First-principles data

| Formula | Symmetry | System | Theory | Result | expt. |
|---|---|---|---|---|---|
| Ba2NiRhO6 | Fm-3m | - | r²SCAN+U | theoretical least direct gap 0.37 eV | - |
| CsNaSe | P4/nmm, tetragonal | - | DFT-HSE06 | theoretical least direct gap 3.11 eV | - |
| molybdenum trioxide (MoO3) | P4bm, tetragonal | no spin | r²SCAN+U | theoretical least direct gap 1.09 eV | MoO3 (orthorhombic alpha-MoO3, Pnma): smallest direct gap 3.2 eV (nanostructure, diffuse reflectance spectroscopy) |
| Al2(HPO4)(H2PO4)(PO4) | P1, triclinic | - | DFT-r2SCAN | theoretical least direct gap 6.41 eV | - |
| chromium silicon telluride (CrSiTe3) | R-3, rhombohedral | - | DFT-r2SCAN | theoretical least direct gap 0.99 eV | smallest direct gap 1.2 eV |
| RbLaMg7As6 | R3, rhombohedral | - | DFT-HSE06 | theoretical least direct gap 1.96 eV | - |
| Mg2P2O7·3H2O | P1, triclinic | - | DFT-HSE06 | theoretical least direct gap 7.46 eV | - |
| Lu2TiO5 | C2/m, monoclinic | - | DFT-HSE06 | theoretical least direct gap 4.52 eV | - |
| Li2MgAl2Te5 | C2221, orthorhombic | - | DFT-HSE06 | theoretical least direct gap 3.27 eV | - |
| lead hydroxyiodide (Pb(OH)I) | Pnma, orthorhombic | - | DFT-PBE | theoretical least direct gap 2.84 eV | - |
| Ag2InGaS4 | I-4, tetragonal | - | DFT-HSE06 | theoretical least direct gap 1.85 eV; density 4.71 g/cm³; energy above competing phases 1 meV/atom | - |
| Na3MoCl6 | P-31c | - | r²SCAN+rVV10 | theoretical least direct gap 2.61 eV | - |
| TlRa2TaO6 | Fm-3m | - | DFT-HSE06 | theoretical least direct gap 3.78 eV | - |
| FrCsTe | P-62m, hexagonal | - | DFT-HSE06 | theoretical least direct gap 2.10 eV | - |
| half-Heusler ZrPtSn | - | - | DFT-HSE06 | theoretical least direct gap 2.15 eV | - |
| C3H3N3Cl4 | P1, triclinic | - | r²SCAN+D4 | theoretical least direct gap 2.56 eV | - |
| BaBe2O3 | P6/mmm | - | DFT-HSE06 | theoretical least direct gap 3.62 eV; density 4.13 g/cm³ | - |
| ditellurium pentoxide (Te2O5) | P21, monoclinic | - | DFT-HSE06 | theoretical least direct gap 3.36 eV | - |
| tantalum tetrachloride (TaCl4) | C2/m, monoclinic | - | DFT-HSE06 | theoretical least direct gap 2.15 eV | - |
| SrZn(CO3)2 | R-3, rhombohedral | - | DFT-HSE06 | theoretical least direct gap 6.74 eV; density 3.88 g/cm³ | - |
| AuGeAs | C2, monoclinic | - | DFT-HSE06 | theoretical least direct gap 0.77 eV | - |
| copper(II) fluoride (CuF2) | Pna21, orthorhombic | - | DFT-HSE06 | theoretical least direct gap 4.51 eV | - |
| Rb2AgRuCl6 | C2/m, monoclinic | - | r²SCAN+rVV10 | theoretical least direct gap 0.55 eV | - |
| RbCr2MoO8 | P3m1 | - | DFT-r2SCAN | theoretical least direct gap 1.86 eV | - |